DFT (PBEsol) run on cubic boron nitride, [001] axis strained uniaxially by +1.2% (remark: without LO-TO splitting) finished: highest zone-center phonon frequency = 1044 cm⁻¹ [measured: unstrained BN (zinc blende, F-43m): highest zone-centre phonon 1055 cm⁻¹ (UV Raman)]
r2SCAN meta-GGA run on In2S3 (space group R-3c), -3% biaxial strain in the (11-20) plane, other dimensions held finished: energy relative to the unstrained cell = 24.47 meV/atom, mean in-plane stress, positive in tension = -6.293 GPa
MACE-MPA-0 (machine-learned potential) run on rhombohedral perovskite lanthanum aluminate, -4.5% isotropic strain within the (0001) plane finished: energy relative to the unstrained cell = 63.46 meV/atom, mean in-plane stress, positive in tension = -21.28 GPa
r2SCAN meta-GGA run on BeNaAgSiSe4 (space group I-4), -1.6% uniaxial strain along [110] finished: lattice constant c = 9.779 Å, density = 4.384 g/cm³, mean distance to the nearest neighbour = 2.364 Å, shortest distance from Ag to its first shell of neighbours = 2.713 Å, longest distance from Ag to its first shell of neighbours = 2.755 Å, mean transverse strain = 0.737 %
r2SCAN meta-GGA run on Rh-Cu-Ni-Al compound Rh6CuNiAl4 (space group I4/mmm), (100) plane strained biaxially by -2.25%, remaining dimensions unchanged (remark: without LO-TO splitting) finished: highest zone-center phonon frequency = 405 cm⁻¹
vdW-DF3-opt1 run on Ta2NbNi (space group P4/mmm) finished: lowest optical phonon at the zone centre (negative if imaginary) = 89.68 cm⁻¹
OFR2 run on mercury scandium gold silicide (HgScAu2Si2) (space group P-6m2) finished: volume = 18.2 Å³ per atom
PET-OMAD-S (machine-learned potential) run on 2H-gold finished: bulk modulus = 161 GPa [measured: Au (Fm-3m): bulk modulus 169 GPa (298 K)]
r2SCAN meta-GGA run on MgCd2Se3 (space group P63mc) (remark: without LO-TO splitting) finished: highest zone-center phonon frequency = 311 cm⁻¹
DFT-LDA run on Ruddlesden-Popper barium orthostannate, shear strain of +4.5% between the [001] and [100] directions finished: energy relative to the unstrained cell = 4.816 meV/atom, shear stress = 2.154 GPa
AM05 run on Ge2SSe (space group R-3m) finished: lowest optical phonon at the zone centre (negative if imaginary) = -80.81 cm⁻¹
r2SCAN meta-GGA run on cesium hexachloroantimonate (space group R-3), +2.4% isotropic strain within the (0001) plane finished: strain normal to the (0001) plane = -0.728 %